tetragonal LiSc2TaN4 (space group I4/mmm, No. 139) (spin polarisation off) was studied in r2SCAN meta-GGA, where its density equals 6.48 g/cm³, its cohesive energy equals 6.30 eV/atom and its states at Fermi level equals 0.01 per eV per atom.

NpCl4 (space group I41/amd) was studied in r2SCAN meta-GGA, where its volume equals 26.3 Å³/atom. As measured, NpCl4 (I41/amd) has a volume of 25.38 Å³/atom (diffraction).

tetragonal Ba(BF4)2 (space group P422, No. 89) was studied in DD-r2SCANH with spin-orbit coupling, where its excess of the least direct gap over the band gap by DD-r2SCANH equals 0.02 eV.

NaPdAs (space group Cmcm) was studied in r2SCAN meta-GGA, where its formation energy equals -0.56 eV/atom.

orthorhombic Cs5S2Cl (space group P212121, No. 19) was studied in r2SCAN meta-GGA, where its density equals 3.81 g/cm³, its energy above competing phases equals 21 meV/atom and its cohesive energy equals 2.79 eV/atom.

Within r2SCAN meta-GGA, rhombohedral ordered CoSe0.75S1.25 (space group R3, No. 146) is found to have a magnetic moment of 0.33 μB/atom.

rhombohedral Zr5Pb2C3 (space group R-3m, No. 166) was studied in r2SCAN meta-GGA, where its magnetic moment equals 0.00 μB/atom.

monoclinic HfO2 was studied in an optimally tuned hybrid (PBE-based), where its tuned share of exact exchange at short range equals 26.7 % and its spread of the Wannier function that it's tuned on equals 1.07 Å².

hexagonal BaTiSe3 was studied in r2SCAN+rVV10, where its density equals 5.44 g/cm³, its energy above competing phases equals 7 meV/atom, its cohesive energy equals 4.80 eV/atom and its states at Fermi level equals 0.22 per eV per atom.

tetragonal TlBa2O3Br (space group P4/nmm, No. 129) was studied in r2SCAN meta-GGA, where its volume equals 21.2 Å³/atom.

Within r2SCAN meta-GGA, monoclinic Pb2YbCl6 (space group C2/m, No. 12) is found to have a magnetic moment of 0.00 μB/atom.

Within r2SCAN+rVV10, Fr4Sb2S5 (space group C2) is found to have a magnetic moment of 0.00 μB/atom.

Within DFT (PBE), orthorhombic KAlSn5 (space group Cmc21, No. 36) is found to have a formation energy of -0.11 eV/atom.

Within r2SCAN+rVV10, orthorhombic KMnO2 (space group Pmn21, No. 31) is found to have a theoretical band gap of 2.07 eV.

hexagonal GdZnSi (space group P-6m2, No. 187) was studied in DFT (PBE), where its formation energy equals -0.63 eV/atom.

rhombohedral RbYbSe2 (space group R-3m, No. 166) was studied in r2SCAN meta-GGA, where its magnetic moment equals 0.00 μB/atom.

Within DFT (PBEsol), Rb2LiGaF6 (space group Fm-3m) is found to have a volume of 13.6 Å³/atom. When Rb2LiGaF6 (R-3m) is measured, the volume is 14.17 Å³/atom (diffraction).

Within r2SCAN+U, monoclinic PbCoF6 (space group C2/m, No. 12) is found to have a volume of 15.2 Å³/atom.

Within r2SCAN meta-GGA, rhombohedral NaSr4N2I3 (space group R3m, No. 160) is found to have an energy above competing phases of 23 meV/atom.

Within HSE06 hybrid DFT, tetragonal AgCu2TaSe4 (space group P-42m, No. 111) is found to have a theoretical band gap of 2.32 eV.

Within r2SCAN meta-GGA, K2Ni2(SeO3)3 (space group R3m) is found to have a volume of 14.2 Å³/atom.

Fe(OH)2F (space group Cc) was studied in r2SCAN+U, where its largest atomic moment equals 4.00 μB, its magnetisation equals 0.00 T and its lead of parallel spins over the best other order equals -158 meV per magnetic atom.

Within r2SCAN+rVV10, monoclinic TlAuTe3 (space group C2/c, No. 15) is found to have a density of 8.12 g/cm³, an energy above competing phases of 31 meV/atom and a cohesive energy of 2.86 eV/atom.

Within r2SCAN+U, Na7Mn2Cl9F2 (space group C2/m) is found to have a theoretical least direct gap of 3.47 eV.

Hf3Ru3Ge2P (space group P-62m) was studied in r2SCAN meta-GGA, where its formation energy equals -0.91 eV/atom.

Cs2MnP2O7 (space group Cm) was studied in HSE06 hybrid DFT, where its formation energy equals -2.34 eV/atom.

orthorhombic VFeB3 (space group Cmcm, No. 63) (temperature: 800) was studied in PET-OMat, by classical dynamics at 300 K, where its linear thermal expansion at 300 K in dynamics under a universal potential equals 9.7 10⁻⁶/K.

Within HSE06 hybrid DFT, rhombohedral CsCu3CdF12 (space group R-3m, No. 166) is found to have a largest atomic moment of 1.30 μB, a magnetisation of 0.00 T and a lead of parallel spins over the best other order of -73 meV per magnetic atom.

Within an optimally tuned hybrid with spin-orbit coupling, monoclinic TlSr2TaO6 (space group P21/c, No. 14) is found to have a theoretical band gap of 4.15 eV.

monoclinic Sr2ScOsO6 (space group C2/m, No. 12) was studied in HSE06 hybrid DFT, where its theoretical band gap equals 1.79 eV.

tetragonal CuMnBr4 (space group I-4, No. 82) was studied in r2SCAN+U+rVV10, where its formation energy equals -0.75 eV/atom.

Within r2SCAN meta-GGA, hexagonal Ca2Co3Ni3B4 (space group P6/mmm, No. 191) is found to have a magnetic moment of 0.00 μB/atom.